Simulation summary

Formula	Symmetry	System	measured	Functional	Computed band gap E_g [eV]
hexagonal LaBr3	P63/m, #176	geometry optimized at the r²SCAN+rVV10 level	band gap 5.9 eV	G0W0 from PBE	5.42
RbCuZrS3	Cmcm	on the r2SCAN structure	band gap 1.44 eV (diffuse reflectance)	G0W0 from r2SCAN	1.72
tetragonal perovskite BaTiO3	-	single point on the r2SCAN geometry	band gap 3.3 eV (perovskite, approximate)	G0W0 from PBE	3.39
stannite CuZn2GaSe4	-	-	-	GW (G0W0 from r2SCAN)	1.94